We ran GGA-PBEsol on HfSnGe2O8 [Cmm2] (remark: without LO-TO splitting) and found that its highest Γ-point phonon frequency is 804 cm^-1. We ran LDA on HfS8VZr2 [P3m1] and found that its average volume per atom is 19.6 Å³/atom. We ran PET-OMat-S (machine-learned potential) on B2 AlRu [Pm-3m] (pressurized to 2 GPa) and found that its average volume per atom is 13.4 Å³/atom. In the lab, AlRu (Pm-3m) at ambient pressure shows a volume of 13.39 Å³/atom (diffraction). When ordered ZnSn0.25Ge0.25Si0.5N2 [P1] is calculated with GGA-PBE, the harmonic mean of the directional hole effective masses is 0.635 m0. When S4TiV [P-3m1] is calculated with PBE+D3(BJ) (remark: without LO-TO splitting), the highest Γ-point phonon frequency is 424 cm^-1. We ran PET-OMat-S+D3(BJ) (machine-learned potential) on Ga2AlPAs2 [Imm2] (-1.2% uniaxial strain along [001]) and found that its average volume per atom is 21.8 Å³/atom. When W2SeTe3 [Pm] is calculated with PBE+D3(BJ), the average volume per atom is 23.7 Å³/atom. When CMn3Sn [Pm-3m] is calculated with LAK, the magnetic moment is 1.76 Bohr magnetons per atom. As measured, CMn3Sn (Pm-3m) has a saturation moment per atom of 0.234 μB (cubic antiperovskite, powder, 5 K, SQUID magnetization). We ran GGA-PBE on AgCo2Cu2 [R3m] (in the AgCu2Al2 lattice) and found that its DOS near EF (about ±0.2 eV) is 1.123 states/eV per atom, its spin polarization P close to the Fermi level is -71.89 % and its largest local magnetic moment (spin contribution) is 1.815 μ_B. We ran GGA-PBE on LiPdGa2 [Fm-3m] and found that its DOS near EF (about ±0.2 eV) is 0.264 states/eV per atom and its ⟨vF⟩ is 10.05 10⁵ m/s. When Ge2S6ScTa [Fm-3m] is calculated with GGA-PBEsol, the average volume per atom is 22.0 Å³/atom. We ran r²SCAN on GePt6Si2 [P-6] and found that its density is 16.13 g cm⁻³, its average nearest-neighbor distance ⟨dNN⟩ is 2.458 Å, its cell length a is 6.536 Å, its cell length c is 3.616 Å and its d_avg (Pt site to first-shell neighbours) is 2.705 Å. We ran GGA-PBE on pyrite-type O2Sn [Pa-3] (+1% (111) biaxial strain) and found that its average volume per atom is 11.7 Å³/atom. In the lab, unstrained O2Sn (P42/mnm) shows a volume of 11.92 Å³/atom (diffraction). When CGe5Hf2Si4 [P3m1] is calculated with revPBE (remark: doubtful: it includes the strain energy of another functional's geometry), the formation energy is 0.34 eV atom⁻¹. When AlAsGdMn2 [I4mm] is calculated with GGA-PBEsol, the cell length a is 3.911 Å, the cell length c is 10.74 Å, the density is 7.457 g cm⁻³ and the average nearest-neighbor distance ⟨dNN⟩ is 2.530 Å. We ran PBE0@PBE on Al7As3PSb3 [P1] and found that its calculated minimum direct energy gap is 2.922 eV.